Simulation summary

[GGA-PBE] α-zirconium monosilicide (#62): DOS within ~0.2 eV of E_F = 0.253 states/eV per atom
[revPBE] Al3As2P(1 0 0) (#119), 8.0 Å thick (remark: doubtful: it includes the strain energy of another functional's geometry): surface energy = 0.7 J m⁻²
[r²SCAN] NiPtSi4Ti2 (#6): DOS within ~0.4 eV of E_F = 0.389 states/eV per atom
[PET-OMAD-S (machine-learned potential)] CaMgSi (Pnma), (010) surface, 4.4 Å film: surface energy = 0.9 J m⁻²
[HSE06@PBE] molybdenum(IV) sulfide, neutral molybdenum monovacancy (V(Mo)) in a sheet, 36-atom host supercell (remark: doubtful): calculated largest energy gap near the Fermi level = 0.893 eV
[GGA-PBEsol] Mo3WSi8 (Immm): Debye temperature Θ_D from the average sound velocity = 711.3 K
[PBEsol+D3] BGaP2 (#160), indium on the gallium site (In(Ga)), substituted fraction x = 1/7 (remark: doubtful: it includes the strain energy of another functional's geometry): substitutional energy = 1.3 eV
[GGA-PBEsol] CN4Zr5 (#166), neutral carbon self-interstitial (C(i)), 30-atom supercell, referenced to the pure elements: E_form = 4.3 eV
[MACE-MPA-0 (machine-learned potential)] HfTaSi2 (R-3m): G_VRH = 67.64 GPa, modulus of elasticity (Hill average) = 171.6 GPa, elastic tensor component C11 = 206.1 GPa, elastic tensor component C12 = 56.89 GPa, elastic tensor component C13 = 100.4 GPa, elastic tensor component C33 = 183.9 GPa
[GGA-PBEsol] α-cristobalite GeO2 (P41212), (100) surface, 5.0 Å film: calculated minimum direct band gap = 3.504 eV; vs expt.: bulk GeO2 (rutile, P42/mnm): band gap 4.68 eV (10 K, optical absorption)
[PET-OMat-S (machine-learned potential)] As4BGa2In (#6), tin on the gallium site (Sn(Ga)) (site 1 of 2), substituted fraction x = 1/8: substitutional energy = 0.7 eV
[PBE+D3] As6In7Sb (#119), neutral indium monovacancy (V(In)) (site 4 of 4), 28-atom supercell, referenced to the pure elements (remark: doubtful: it includes the strain energy of another functional's geometry): E_form = 2.2 eV
[GGA-PBEsol] AlCu2InO4(0 1 0) (#12), 7.6 Å thick: surface energy = 1.0 J m⁻²
[GGA-PBEsol] AlAs4Ga2P2Sb3 (#8): mass per unit volume = 5.257 g/cm³, average nearest-neighbor distance ⟨d_NN⟩ = 2.484 Å, lattice constant a = 15.25 Å, b = 3.999 Å, cell parameter along the c axis = 9.706 Å, conventional unit cell angle β = 107.6 °
[PBE+D3(BJ)] GaAlP2 (P3m1) (remark: doubtful: it includes the strain energy of another functional's geometry): formation energy = -0.5 eV/atom
[MACE-MPA-0 (machine-learned potential)] rock-salt TaC (Fm-3m), neutral H interstitial, 32-atom cell, Ta-rich: E_form = 1.7 eV